Simulation summary

r2SCAN+rVV10 gives Cr₂OCl₂ (space group C2/m, monoclinic) a formation energy of -1.51 eV/atom.
HSEsol predicts that PbBr2 (space group P21/c) has a net magnetic moment of 0.00 μB/atom.
r2SCAN+rVV10 predicts that VMnAs₂ (space group P3̄m1, trigonal) has a volume of 16.4 Å³/atom.
HSE06 hybrid DFT gives PbBiO₂Br (space group Cmcm, orthorhombic) a calculated band gap of 2.87 eV. As measured, PbBiO2Br (alloy, I4/mmm) has a band gap of 2.64 eV (optical absorption).
DD-r2SCANH with spin-orbit coupling gives wolframite InNbO₄ a calculated band gap of 5.59 eV.
r2SCAN meta-GGA predicts that Hf₄In₃ (space group P6/mmm, hexagonal) has a density of 11.67 g/cm³, a cohesive energy of 4.88 eV/atom and a states at Fermi level of 0.282 per eV per atom.
r2SCAN+U gives Na₂MnOF₄ (space group Immm, orthorhombic) a calculated band gap of 1.87 eV.
GGA-PBE predicts that Cs7Na5Se4 (space group F-43m) has a formation energy of -0.68 eV/atom.
r2SCAN meta-GGA gives Sc2Ni2Si (space group Immm) a formation energy of -0.72 eV/atom.
r2SCAN meta-GGA predicts that LiMn2Sb2 (space group P-4m2) has a net magnetic moment of 1.80 μB/atom.
r2SCAN meta-GGA predicts that RbPd3Pb2 (space group P6/mmm) has a calculated band gap of 0.00 eV.
r2SCAN meta-GGA predicts that GdAu₂Sn (space group Fm3̄m, cubic) has a largest atomic moment of 7.07 μB, a magnetisation of 0.00 T, a size of the spin polarisation at Fermi level of 0.0 % and a lead of parallel spins over the best other order of -13 meV per magnetic atom.
r2SCAN+U predicts that RbMnO₂ (space group C2/c, monoclinic) has a largest atomic moment of 3.18 μB, a magnetisation of 0.00 T and a lead of parallel spins over the best other order of -40 meV per magnetic atom.
r2SCAN meta-GGA gives Pu₃PbB (space group Pm3̄m, cubic) a volume of 24.9 Å³/atom.
r2SCAN meta-GGA gives Na₂Pd₂In (space group C2/c, monoclinic) (NM calculation) a formation energy of -0.27 eV/atom.
r2SCAN+U gives LiAgFe₂O₄ (space group P3̄m1, trigonal) a calculated least direct gap of 1.80 eV.
r2SCAN+rVV10 gives Cu₅O₂Cl₆ (space group P1̄, triclinic) a density of 3.87 g/cm³, an energy above competing phases of 68 meV/atom and a cohesive energy of 3.37 eV/atom.
r2SCAN meta-GGA predicts that MgMnCu₂P₂ (space group Pmn2₁, orthorhombic) has a density of 5.23 g/cm³, an energy above competing phases of 22 meV/atom and a cohesive energy of 3.67 eV/atom.
HSE06 hybrid DFT predicts that (SO₂)(SCl₃)(SO₃Cl) (space group P1, triclinic) has a calculated least direct gap of 4.03 eV.
GGA-PBE gives RuBeSi (space group Fdd2, orthorhombic) a formation energy of -0.62 eV/atom.
r2SCAN+rVV10 gives KHf3Te6 (space group R-3) (no spin) a volume of 35.8 Å³/atom.
GGA-PBE predicts that ZrNiZn (space group P6̄2m, hexagonal) has a volume of 15.7 Å³/atom.
r2SCAN meta-GGA predicts that fergusonite-type EuTaO₄ (remark: the magnetic order is undecided) has a net magnetic moment of 1.00 μB/atom.
GGA-PBE predicts that Li₅TmMg₂Ir₂ (space group R3̄m, rhombohedral) has a formation energy of -0.27 eV/atom.